Simulation summary

Pt<sub>6</sub>CuSb (space group Fm-3m, #225) was studied in PET-OMat-S (machine-learned potential) (remark: without LO-TO splitting), where its highest Γ-point phonon frequency equals 184 1/cm.

Within PET-MAD-S 1.6 (machine-learned potential), ordered Sc<sub>3</sub>ZnAl<sub>1.5</sub>In<sub>0.5</sub> (space group I4mm, #107) is found to have a Voigt–Reuss–Hill shear modulus of 42.13 GPa, an isotropic Young's modulus in the Voigt–Reuss–Hill (VRH) scheme of 105.9 GPa, a highest Γ-point phonon frequency of the simulation cell of 302.9 1/cm, a mixing energy relative to Sc<sub>3</sub>ZnAl<sub>2</sub> and Sc<sub>3</sub>ZnIn<sub>2</sub> in the P4/mmm structure of 5.273 meV per atom, a ν (Hill average) of 0.257 and a longitudinal sound velocity v<sub>l</sub> (polycrystalline) of 5.527 km/s.

Within EAM (force field), ordered Zr<sub>0.5</sub>Ti<sub>0.5</sub>TaMo<sub>3</sub> (space group Amm2, #38) (under biaxial strain of -0.5% in the (001) plane) is found to have an atomic volume of 17 Å³/atom.

R-phase BiFeO<sub>3</sub> was studied in GGA-PBEsol, where its atomic volume equals 12 Å³/atom. As measured, BiFeO3 (R3c) has a volume of 12.47 Å³/atom (295 K, diffraction).

Within BEEF-vdW, TaMo<sub>3</sub>Se<sub>7</sub>Te (space group P3m1, #156) is found to have a ΔE<sub>f</sub> of -0.6 eV atom⁻¹.

Within PET-OMat-S (machine-learned potential), Fe2P2O7 (space group C2/m) (remark: doubtful: it relaxed to a cell whose proportions differ from the given one's by over 8%) is found to have a minimum optical phonon frequency ω<sub>min</sub> at the Γ point (imaginary modes negative) of 95.29 1/cm.

Ru2AlSi (space group Fm-3m) (+0.5% uniaxial strain along [110]) was studied in GGA-PBEsol, where its electronic DOS in a window of about ±0.2 eV centered on the Fermi energy equals 0.431 states/eV per atom, its average Fermi velocity equals 6.098 10⁵ m/s, its strain energy equals 0.314 meV per atom and its axial stress under uniaxial loading (tensile positive) equals 1.591 GPa.

LiBiTe2 (space group R-3m) was studied in r²SCAN, where its atomic volume equals 30 Å³/atom.

Within GGA-PBEsol, Ba<sub>2</sub>Sr<sub>2</sub>P<sub>2</sub>O (space group I4/mmm, #139) (under biaxial strain of -1% in the (001) plane) is found to have a calculated minimum direct band gap of 0.461 eV.

Within MACE-MPA-0+D3(BJ) (machine-learned potential), ordered Mg<sub>0.25</sub>Zn<sub>0.75</sub>Se (space group P-43m, #215) is found to have a ΔE<sub>f</sub> of -0.8 eV atom⁻¹.

ordered Hf<sub>0.5</sub>Ti<sub>0.5</sub>C (space group P4/mmm, #123) was studied in GGA-PBEsol, where its C33 equals 552.5 GPa, its C44 equals 168.9 GPa, its ν (Hill average) equals 0.206, its longitudinal sound velocity v<sub>l</sub> (polycrystalline) equals 7.351 km/s, its transverse sound velocity v<sub>t</sub> of the polycrystalline aggregate equals 4.475 km/s and its Debye temperature derived from elastic moduli equals 658.5 K.

Within GLLB-SC, Rb2MgGeTe4 (space group I-42m) (+1.6% biaxial strain in the (100) plane, other dimensions held) is found to have a calculated minimum direct band gap of 1.934 eV.

TaWNb<sub>4</sub> (space group Cmmm, #65) was studied in PET-OMat-S (machine-learned potential), where its ΔE<sub>f</sub> equals 0.0 eV atom⁻¹.

Within optB88-vdW, TaNiCo<sub>4</sub> (space group F-43m, #216) is found to have an atomic volume of 12 Å³/atom.

Within GGA-PBEsol, HgIn<sub>2</sub>PbBr<sub>4</sub> (space group C2/m, #12) is found to have a ΔE<sub>f</sub> of -0.7 eV atom⁻¹.

Within r²SCAN+rVV10, Y<sub>6</sub>NiPdAg<sub>4</sub> (space group C2/m, #12) is found to have an electronic DOS in a window of about ±0.4 eV centered on the Fermi energy of 0.647 states/eV per atom and a mixing energy relative to Y<sub>3</sub>PdAg<sub>2</sub> and Y<sub>3</sub>NiAg<sub>2</sub> in the P-3m1 structure of -1.057 meV per atom.